rMS-RPBEl predicts that Nb6MnTl [Pm-3] has a volume of 17.4 Å³/atom.
DFT (r2SCAN) gives MgGaSiN3 [Cc, #9] a density of 4.182 g/cm³, a mean distance to the nearest neighbour of 1.821 Å, a lattice constant a of 9.506 Å, a lattice constant b of 5.498 Å, a lattice constant c of 4.988 Å and a β of the conventional cell of 90.06 °.
HISS predicts that Pt4NiAl2Co3 intermetallic [Amm2, #38] has a calculated band gap of 0.00 eV.
DFT-PBEsol predicts that AuAg intermetallic [Pm-3m, #221] has a volume of 16.9 Å³/atom.
DFT-PBEsol gives nickel germanide (Ni7Ge) [P-6m2, #187] (+3.6% biaxial strain in the (0001) plane, other dimensions held) a magnetic moment of 0.34 μB/atom.
r²SCAN+D3(BJ) gives ReW3S4Te4 [Pm] a density of states within about 0.4 eV of the Fermi level of 0.224 states/eV per atom.
OFR2 gives ordered CdS0.25Se0.5Te0.25 [P4/mmm, #123] (at 4.5 GPa) a density of states within about 0.2 eV of the Fermi level of 0.125 states/eV per atom.
hybrid DFT (HSE06) predicts that HfPt6Al intermetallic [Amm2, #38] has a volume of 15.3 Å³/atom.
MACE-MPA-0 (machine-learned potential) gives TaPt3 intermetallic [I4/mmm, #139] a volume of 15.9 Å³/atom. In the lab, TaPt3 (Pmmn) shows a volume of 15.39 Å³/atom (diffraction).
DFT (r2SCAN) predicts that Zr2Co2Ag intermetallic [Immm, #71] (remark: doubtful: the average over energy may be far from the value at the Fermi level itself, and can even change the other way) has a density of states within about 0.2 eV of the Fermi level of 0.847 states/eV per atom.
DFT-PBEsol predicts that CaIn2GeO6 [R-3, #148] has a volume of 13.2 Å³/atom.
DFT (r2SCAN) gives indium gallium arsenide (In6GaAs7) [R3, #146] (on the lattice of In6GaP7) a mean distance to the nearest neighbour of 2.490 Å and a mean distance from the As site to its 4 nearest neighbours of 2.530 Å.
DFT (LDA) predicts that cobalt nitride (Co6N) [P-31m, #162] has a magnetic moment of 1.04 μB/atom.
DFT-PBEsol gives Co2Fe [I4/mcm] a density of 8.755 g/cm³, a mean distance to the nearest neighbour of 2.250 Å, a lattice constant a of 5.485 Å, a lattice constant c of 4.380 Å and a mean distance from the Fe site to its 10 nearest neighbours of 2.331 Å.
DFT (r2SCAN) gives Fe5Co6In intermetallic [Immm, #71] a magnetic moment of 2.08 μB/atom.
r²SCAN+D3(BJ)-ATM predicts that ordered Hf0.5Ti0.5TaSeTe3 [P1, #1] (remark: doubtful: it includes the strain energy of another functional's geometry) has a formation energy of -0.75 eV/atom.
PET-MAD-S 1.6 (machine-learned potential) gives LiAgIn2Se4 [I-4] (+1% biaxial strain in the (100) plane) a volume of 27.3 Å³/atom.
PET-MAD-S 1.6 (machine-learned potential) gives Cs2NbCl4I2 [I4/mmm, #139] a shear modulus (Hill average) of 6.75 GPa, a Young's modulus (Hill average) of 16.96 GPa, an elastic constant C11 of 23.07 GPa, an elastic constant C12 of 6.40 GPa, an elastic constant C13 of 8.25 GPa and an elastic constant C33 of 14.55 GPa.
DFT-PBEsol gives Fe2Au6Li intermetallic [C2/m, #12] a volume of 15.4 Å³/atom.
DFT-PBEsol predicts that PtAl2SnO6 [R3] has a lowest optical phonon at the zone centre (negative if imaginary) of -195.2 cm⁻¹.
r²SCAN+SOC predicts that Hf5Hg4Al intermetallic [P4/mmm, #123] (on the lattice of Hf5Zn4Al) has a calculated band gap of 0.00 eV.
PBEsol+DMFT predicts that Pd4MnNi4 intermetallic [I4/mmm, #139] has a largest lasting moment of a d shell in the paramagnet of 3.912 μB and a largest instantaneous moment of a d shell of 4.016 μB.
hybrid DFT (HSE06) predicts that V6SnPb intermetallic [Pm-3, #200] (on the lattice of V6AlSn) has a calculated band gap of 0.00 eV.
DFT (r2SCAN) gives Zr3NiO [Cmcm] a lattice constant a of 3.335 Å, a lattice constant b of 10.95 Å, a lattice constant c of 8.788 Å, a density of 7.212 g/cm³, a mean distance to the nearest neighbour of 2.366 Å and a shortest distance from Ni to its first shell of neighbours of 2.649 Å.